{"compound": "SrMn2N2", "space_group": "P-3m1", "method": "r2SCAN+rVV10", "maximum on-site magnetic moment [μ_B]": 3.42, "magnetisation μ_0M [T]": 0.00, "min(E_non-FM) − E_FM [meV per magnetic atom]": -629}
{"compound": "SbOF3", "space_group": "I-43m", "method": "r2SCAN+D4", "theoretical band gap [eV]": 4.2}
{"compound": "Zn2Mn3O8", "space_group": "C2/m", "method": "r2SCAN+U", "remark": "the magnetic order is undecided", "net magnetic moment μ [μ_B/atom]": 0.7}
{"compound": "Ni9O10", "space_group": "P-1", "method": "r2SCAN+U", "density ρ [g cm⁻³]": 6.39, "energy relative to the most stable decomposition products [meV/atom]": 39}
{"compound": "Cs2CrF4", "space_group": "Cmce", "method": "r2SCAN+U", "conduction band edge spin splitting [eV]": 0.09}
{"compound": "Cs2K2AuBi", "space_group": "P-6m2", "method": "DFT-HSE06", "theoretical minimum direct energy gap [eV]": 1.15}
{"compound": "Ba2InS3Br", "space_group": "Ama2", "method": "r2SCAN+rVV10", "formation energy [eV atom⁻¹]": -1.8}
{"compound": "NaLiBeF4", "space_group": "P63", "method": "DFT-r2SCAN", "high-frequency dielectric constant ε_∞ (r2SCAN)": 1.73}
{"compound": "LaOSe", "space_group": "P2_1/c", "method": "r2SCAN+rVV10", "net magnetic moment μ [μ_B/atom]": 0.0}
{"compound": "Na3Al(BO3)2", "space_group": "P-3m1", "method": "DFT-r2SCAN", "net magnetic moment μ [μ_B/atom]": 0.0}
{"compound": "YbHfO3", "space_group": "Pm-3m", "method": "DFT-PBE", "atomic volume [Å^3/atom]": 14}
{"compound": "Ti2NbSn", "space_group": "P4_2/mmc", "method": "DFT-PBE", "atomic volume [Å^3/atom]": 18}
{"compound": "Sc2SnTe", "space_group": "R-3m", "method": "DFT-PBE", "net magnetic moment μ [μ_B/atom]": 0.0}
{"compound": "ThMnCo4", "space_group": "Cmmm", "method": "DFT-r2SCAN", "maximum on-site magnetic moment [μ_B]": 3.55, "magnetisation μ_0M [T]": 1.19, "abs(P(E_F)) [%]": 59, "min(E_non-FM) − E_FM [meV per magnetic atom]": 79}
{"compound": "kesterite-type CZTS", "method": "DFT-r2SCAN", "formation energy [eV atom⁻¹]": -0.6, "experimental value": "formation enthalpy -467.6 kJ/mol, or -0.6058 eV/atom"}
{"compound": "LaGdSb", "space_group": "I4/mmm", "method": "DFT-r2SCAN", "net magnetic moment μ [μ_B/atom]": 3.0}